Calculations on LiSbTi2S6 in R3 with SevenNet-l3i5 (machine-learned potential) yield a bulk modulus of 50 GPa.
Calculations on TaWMo2N4 in P3m1, #156 with PET-OMat-S (machine-learned potential) yield a bulk modulus of 344 GPa.
Calculations on face-centered cubic Au with revPBE yield a bulk modulus of 126 GPa. Measurements on it find a bulk modulus of 166 GPa (298 K).
Calculations on NbP in I41md with PET-OMAD-S (machine-learned potential) yield a bulk modulus of 177 GPa. Experimentally, it has a bulk modulus of 207 GPa (synchrotron XRD in a diamond anvil cell).